Zr2TiRh3 [P4/mmm]
functional: GGA-PBEsol
volume: 16.2 Å³ per atom

orthorhombic AlRhTa [Imma], at the lattice parameters of TaCuAl
functional: HSE
lowest optical phonon at the zone centre (negative if imaginary): -69.48 cm⁻¹

orthorhombic Al3CuPtRu [Amm2]
functional: PET-MAD-S 1.6 (machine-learned potential)
bulk modulus: 149 GPa

rhombohedral manganese metasilicate [R-3]
functional: HSE
volume: 9.5 Å³ per atom
observed: MnSiO3 (P-1): volume 11.60 Å³/atom (diffraction)